First-principles data

Co7 Pt3 (space group No. 12); DFT (r2SCAN); formation energy per atom -0.08 eV atom⁻¹
Ir5 Pd1 Ta2 (space group No. 123); DFT (r2SCAN); formation energy per atom -0.67 eV atom⁻¹
Na3TaO4 (sodium orthotantalate) (space group No. 217); hybrid DFT (HSE06); theoretical smallest direct band-gap energy Eg,dir 6.46 eV; density 5.34 g/cm3; signed distance to the hull of all other phases (positive above) 7 meV/atom
InGaAs2 (space group I-42d); the study of doping limits (r2SCAN+rVV10, against HSE06's band edges); EC − EF at the n-type doping limit -0.75 eV
C3 Ga1 Hf3 Ta1 (space group No. 160); DFT (r2SCAN); shear modulus G 137 GPa; Young's modulus 332 GPa
Al1 La1 Li2 O4 (space group No. 152); an estimate of Ce³⁺'s light (PBEsol ΔSCF and a learned potential's force constants); estimated Stokes shift for trivalent cerium 0.33 eV; estimated FWHM of each of the two Ce³⁺ emission bands at room temperature 243 meV
LuIr4B4 (space group P42/nmc); DFT (r2SCAN); formation energy per atom -0.53 eV atom⁻¹
CsRh6Al4Te2 (space group P4/mmm); DFT (r2SCAN); density 7.51 g/cm3; cohesive energy of the solid 4.96 eV atom⁻¹; N(EF) 0.358 per eV per atom
Ra1 Se4 Y2 (space group No. 62); DFT (r2SCAN); average volume per atom 29.9 Å³ per atom
B2 Co3 Mn1 (space group No. 42), (100) slab; DFT (r2SCAN); surface energy 2.74 J/m^2
GeCl2 (germanium dichloride) (space group No. 164); r2SCAN+rVV10; theoretical band gap Eg 2.81 eV
Hf4TiN5 (space group R-3m), (10-110) surface; DFT (r2SCAN) (remark: on (1 0 −1 10), O next to Hf, H to Hf and N); DFT-r2SCAN reaction barrier for H2O dissociation from the adsorbed molecular precursor 0.28 eV; energy of the H2O dissociation transition state with the r2SCAN functional -0.55 eV
Ga3 Rh10 Ti7 (space group No. 8), (001) slab; RPBE (remark: on the first side of (001), nearest to Rh); final-state energy EFS for H2 dissociation (adjacent fragments, RPBE) -0.63 eV
Mn3Co2As5 (space group P63/mmc); DFT (r2SCAN); density 6.87 g/cm3; signed distance to the hull of all other phases (positive above) 27 meV/atom; cohesive energy of the solid 3.68 eV atom⁻¹; N(EF) 0.42 per eV per atom
Ca2Ru2O7 (space group Fd-3m), (311) surface; r2SCAN+rVV10 (remark: may be polar); surface energy 1.70 J/m^2
B7 Be1 Ta4 (space group No. 194); DFT (r2SCAN); formation energy per atom -0.71 eV atom⁻¹
K2PdSi5S12 (space group I4/mcm); DFT (r2SCAN); formation energy per atom -0.92 eV atom⁻¹
Ga1 Mn5 (space group No. 65); DFT (r2SCAN); density 6.49 g/cm3; signed distance to the hull of all other phases (positive above) 10 meV/atom; cohesive energy of the solid 3.26 eV atom⁻¹; N(EF) 0.51 per eV per atom
chalcopyrite-type zinc germanium phosphide, (213) slab; r2SCAN+rVV10; surface energy 1.15 J/m^2
As1 Cd2 I3 K2 (space group No. 115), vacancy on the I sublattice (V_I); the study of a defect in DD-RSH-CAM (on r2SCAN+rVV10's structures); EC − ED (DD-RSH-CAM) 0.80 eV; defect acceptor level above the VBM (DD-RSH-CAM) 1.75 eV; energy distance from the anion vacancy's deepest charge transition level to the closer band edge with the DD-RSH-CAM hybrid functional 0.80 eV
Au2 O4 Sr1 (space group No. 131); r2SCAN+rVV10; net magnetization 0.00 μ_B/atom
B4 V3 (space group No. 71); DFT (r2SCAN); average volume per atom 8.4 Å³ per atom [measured: volume = 8.52 Å³/atom (diffraction)]
Ba12 Ir4 K1 (space group No. 204), (100) slab; r2SCAN+rVV10; surface energy 0.36 J/m^2
CaHf2ZrN4 (space group R-3m), (01-18) surface; DFT (r2SCAN); workfunction 2.49 eV